First-principles data

crystal  symmetry  case  method  remark  result  lab value
Ti₂MnFe  P4/mmm  -  DFT-LDA  -  net spin moment 0.13 μB/atom  -
Sr₂RuSnO₆  I4/m  uniaxial strain ε = -1.6% along [001]  GGA-PBEsol  -  cell parameter a 5.616 angstrom; cell length c 7.987 angstrom; D_calc 6.474 g/cm³; average nearest-neighbor distance 2.099 angstrom; d_min(Sn–first shell) 2.041 angstrom; largest Sn–ligand distance in the first coordination shell 2.055 angstrom  -
CsTlIBr  P4/mmm  -  r²SCAN  -  theoretical electronic band gap 3.13 eV  -
CoFeSe2  P-4m2  -  rev-vdW-DF2  -  D_calc 6.323 g/cm³; average nearest-neighbor distance 2.297 angstrom; cell parameter a 3.645 angstrom; cell length c 5.392 angstrom; mean bond length between the Co site and its 8 nearest neighbours 2.437 angstrom  -
GeSi₅N₈  Pm  -3.6% biaxial strain parallel to (001), zero out-of-plane strain  MACE-MPA-0+D3(BJ) (machine-learned potential)  -  E(ε) − E(0) 52.28 meV per atom; direction-averaged in-plane stress σip (positive for tension) -23.17 GPa  -
c-boron nitride  -  -2.4% biaxial strain parallel to (001), zero out-of-plane strain  HSEsol  -  theoretical Eg (direct) 10.60 eV  BN (hexagonal layered, P63/mmc): smallest direct gap = 6.36 eV (film, 300 K, photocurrent excitation spectroscopy)
NaGaS2  P-6m2  on the lattice of InGaS2  PBE+rVV10L  -  electronic DOS in a window of about ±0.2 eV centered on the Fermi energy 0.636 states/eV per atom  -
elemental silicon-XII  -  +1% (0001) biaxial strain  GGA-PBE  -  cell parameter a 9.535 angstrom; cell length c 5.632 angstrom; D_calc 2.524 g/cm³; average nearest-neighbor distance 2.374 angstrom; d_min(Si–first shell) 2.367 angstrom; largest Si–ligand distance in the first coordination shell 2.427 angstrom  unstrained Si (phase not stated): density = 2.33 g/cm³ (p+ diffused layer)
CoPd₃Si₄  Pm  +2.4% (001) biaxial strain  GGA-PBE  -  electronic DOS g(EF) 0.270 states/eV per atom  -
Si3C2Ge  Cmc21  at 4 GPa  GGA-PBEsol  -  cell parameter a 3.010 angstrom; b lattice parameter 20.12 angstrom; cell length c 5.037 angstrom; D_calc 3.939 g/cm³; average nearest-neighbor distance 1.962 angstrom; d_min(C–first shell) 1.857 angstrom  -
ZnCo  Pm3̄m  -  PET-OMat-S (machine-learned potential)  without LO-TO splitting  maximum zone-center phonon frequency (no LO-TO splitting) 259 cm^-1  -
RhCo₇  Fmmm  -  GGA-PBEsol  -  cell parameter a 4.998 angstrom; b lattice parameter 7.054 angstrom; cell length c 9.994 angstrom; D_calc 9.717 g/cm³; average nearest-neighbor distance 2.441 angstrom  -
CdZn₄Te₅  R3m  -  SevenNet-l3i5+D3(BJ) (machine-learned potential)  -  heat of formation -0.39 eV/atom  -
KLaH₂  P3̄m1  -  GGA-PBEsol  -  cell parameter a 3.588 angstrom; cell length c 6.958 angstrom; D_calc 3.852 g/cm³; average nearest-neighbor distance 2.618 angstrom  -
CaAl₂HfO₆  P4/mmm  -  revPBE  -  harmonic mean of the directional hole effective masses 0.850 m₀  -
Ti₃Ta₅C₄  P3m1  uniaxial strain ε = -0.5% along [0001]  GGA-PBEsol  -  cell parameter a 3.047 angstrom; cell length c 19.50 angstrom; D_calc 11.61 g/cm³; average nearest-neighbor distance 2.276 angstrom; d_min(Ta–first shell) 2.137 angstrom; largest Ta–ligand distance in the first coordination shell 3.047 angstrom  -